Computed values

formula & symmetry & case & method & result & measured \\
\hline
CrB$_{4}$ & Immm & (001) plane strained biaxially by +1.6%, remaining dimensions unchanged & DFT (PBEsol) & D(E) averaged from about 0.2 eV below to about 0.2 eV above E$_{F}$ 0.121 states/eV per atom; energy difference ΔE with respect to the unstrained lattice 7.704 meV atom⁻¹; ⟨σ$_{∥}$⟩ (tension positive) 10.13 GPa & - \\
ScPt & Cmcm & - & DFT (PBEsol) & D(E) averaged from about 0.2 eV below to about 0.2 eV above E$_{F}$ 0.731 states/eV per atom; avg. Fermi velocity v$_{F}$ 3.962 10⁵ m/s; free-carrier plasma energy averaged over all directions 4.888 eV; direction-averaged ρλ 10.40 10⁻¹⁶ Ω m² & - \\
Mg$_{2}$RuGa$_{3}$ & R$\bar{3}$m & (0001) plane strained biaxially by -3%, remaining dimensions unchanged & MS-PBEl & D(E) averaged from about 0.2 eV below to about 0.2 eV above E$_{F}$ 0.343 states/eV per atom; energy difference ΔE with respect to the unstrained lattice 25.98 meV atom⁻¹; ⟨σ$_{∥}$⟩ (tension positive) -8.943 GPa & - \\
Ni5Al & Cmmm & -4.5% uniaxial strain along [001] & r2SCAN meta-GGA & D(E) averaged from about 0.2 eV below to about 0.2 eV above E$_{F}$ 0.777 states/eV per atom; spin polarization P close to the Fermi level -51.90 %; largest local spin magnetic moment μ$_{spin}$ 0.513 μ_B; energy difference ΔE with respect to the unstrained lattice 9.758 meV atom⁻¹; σ (uniaxial, tension positive) -5.909 GPa & - \\
ScAuZnAl & F-43m & - & WC & D(E) averaged from about 0.2 eV below to about 0.2 eV above E$_{F}$ 0.301 states/eV per atom; avg. Fermi velocity v$_{F}$ 7.987 10⁵ m/s & - \\
CaYPd$_{4}$In$_{2}$ & P$\bar{6}$m2 & - & r2SCAN meta-GGA & D(E) averaged from about 0.2 eV below to about 0.2 eV above E$_{F}$ 0.494 states/eV per atom & - \\
W2AlNi & Pmm2 & on the lattice of W2IrNi & HISS & D(E) averaged from about 0.2 eV below to about 0.2 eV above E$_{F}$ 0.598 states/eV per atom; avg. Fermi velocity v$_{F}$ 3.325 10⁵ m/s & - \\
Ti2CO & P4/mmm & - & DFT (PBEsol) & D(E) averaged from about 0.2 eV below to about 0.2 eV above E$_{F}$ 0.435 states/eV per atom; avg. Fermi velocity v$_{F}$ 5.722 10⁵ m/s & - \\
Ta & Im$\bar{3}$m & ε$_{biax}$ = -0.5% in the (111) plane & DFT (PBEsol) & D(E) averaged from about 0.2 eV below to about 0.2 eV above E$_{F}$ 1.328 states/eV per atom; avg. Fermi velocity v$_{F}$ 6.069 10⁵ m/s; free-carrier plasma energy averaged over all directions 9.141 eV; in-plane Drude plasma frequency 9.142 eV; Drude plasma frequency for light polarized along c 9.140 eV; direction-averaged ρλ 4.107 10⁻¹⁶ Ω m² & unstrained Ta (Im-3m): plasma energy 7.2 eV (295 K, Drude fit), plasma energy 6.2 eV \\
MgCrCl6 & R-3 & - & DFT-LDA & D(E) averaged from about 0.2 eV below to about 0.2 eV above E$_{F}$ 0.543 states/eV per atom; spin polarization P close to the Fermi level 99.97 %; largest local spin magnetic moment μ$_{spin}$ 2.089 μ_B & - \\
Zr3N2 & R-3m & +2.4% uniaxial strain along [1-100], other dimensions held & r2SCAN meta-GGA & D(E) averaged from about 0.2 eV below to about 0.2 eV above E$_{F}$ 0.427 states/eV per atom; energy difference ΔE with respect to the unstrained lattice 9.291 meV atom⁻¹; σ (uniaxial, tension positive) 8.383 GPa & - \\
Nb$_{5}$Pb$_{3}$ & Cmmm & - & DFT (PBEsol) & D(E) averaged from about 0.2 eV below to about 0.2 eV above E$_{F}$ 0.716 states/eV per atom; polycrystalline shear modulus in the Voigt-Reuss-Hill approximation 33.25 GPa; E$_{VRH}$ 92.55 GPa; Poisson's ratio (Voigt–Reuss–Hill average) 0.392; longitudinal acoustic velocity (polycrystalline average) 4.052 km s⁻¹; transverse acoustic velocity v$_{T}$ in polycrystalline form 1.710 km s⁻¹ & - \\
RbReCl$_{6}$ & R$\bar{3}$ & ε$_{biax}$ = +1% in the (10$\bar{1}$0) plane & DFT (PBEsol) & D(E) averaged from about 0.2 eV below to about 0.2 eV above E$_{F}$ 0.572 states/eV per atom; spin polarization P close to the Fermi level 99.98 %; largest local spin magnetic moment μ$_{spin}$ 1.252 μ_B; energy difference ΔE with respect to the unstrained lattice 0.347 meV atom⁻¹; ⟨σ$_{∥}$⟩ (tension positive) 0.194 GPa & - \\
La$_{2}$InSi$_{2}$ & Immm & - & DFT (PBEsol) & D(E) averaged from about 0.2 eV below to about 0.2 eV above E$_{F}$ 0.673 states/eV per atom; polycrystalline shear modulus in the Voigt-Reuss-Hill approximation 43.96 GPa; E$_{VRH}$ 109.5 GPa; free-carrier plasma energy averaged over all directions 3.388 eV; direction-averaged ρλ 20.32 10⁻¹⁶ Ω m²; Poisson's ratio (Voigt–Reuss–Hill average) 0.246 & - \\
BaCuZnGa2 & I-4m2 & on the lattice of BaAuZnGa2 & DFT-LDA & D(E) averaged from about 0.2 eV below to about 0.2 eV above E$_{F}$ 0.643 states/eV per atom & - \\
WRu$_{2}$Pt & P4/mmm & - & HSE06 hybrid DFT & D(E) averaged from about 0.2 eV below to about 0.2 eV above E$_{F}$ 0.303 states/eV per atom; avg. Fermi velocity v$_{F}$ 7.129 10⁵ m/s & - \\
Rh$_{2}$PtCu$_{2}$Al$_{3}$ & Cmm2 & - & vdW-DF3-opt2 & D(E) averaged from about 0.2 eV below to about 0.2 eV above E$_{F}$ 0.370 states/eV per atom & - \\
In4NPAs2 & R3m & -1% uniaxial strain along [1-100] & DFT (PBEsol) & D(E) averaged from about 0.2 eV below to about 0.2 eV above E$_{F}$ 0.098 states/eV per atom; energy difference ΔE with respect to the unstrained lattice 0.480 meV atom⁻¹; σ (uniaxial, tension positive) -0.666 GPa & - \\
KMnSe$_{2}$ & I$\bar{4}$m2 & - & r2SCAN meta-GGA & D(E) averaged from about 0.2 eV below to about 0.2 eV above E$_{F}$ 0.404 states/eV per atom; avg. Fermi velocity v$_{F}$ 3.563 10⁵ m/s; spin polarization P close to the Fermi level 100 %; largest local spin magnetic moment μ$_{spin}$ 4.060 μ_B & - \\
Zr$_{2}$Al & I4/mcm & - & r2SCAN+SOC & D(E) averaged from about 0.2 eV below to about 0.2 eV above E$_{F}$ 1.028 states/eV per atom & - \\
white tin (Sn) & - & -3.6% strain along [100], no Poisson relaxation & TPSS & D(E) averaged from about 0.2 eV below to about 0.2 eV above E$_{F}$ 0.452 states/eV per atom; avg. Fermi velocity v$_{F}$ 13.01 10⁵ m/s; σ (uniaxial, tension positive) -2.388 GPa & - \\
PtPd & Pmmn & - & r2SCAN+SOC & D(E) averaged from about 0.2 eV below to about 0.2 eV above E$_{F}$ 1.685 states/eV per atom; avg. Fermi velocity v$_{F}$ 2.526 10⁵ m/s & - \\
WMnFeAl & F$\bar{4}$3m & ε$_{biax}$ = +2% in the (001) plane & r2SCAN+rVV10 & D(E) averaged from about 0.2 eV below to about 0.2 eV above E$_{F}$ 0.151 states/eV per atom; avg. Fermi velocity v$_{F}$ 2.125 10⁵ m/s; energy difference ΔE with respect to the unstrained lattice 15.85 meV atom⁻¹; ⟨σ$_{∥}$⟩ (tension positive) 10.12 GPa & - \\
InCu$_{2}$Sn$_{4}$ & R$\bar{3}$m & - & HSE06 hybrid DFT & D(E) averaged from about 0.2 eV below to about 0.2 eV above E$_{F}$ 0.336 states/eV per atom & - \\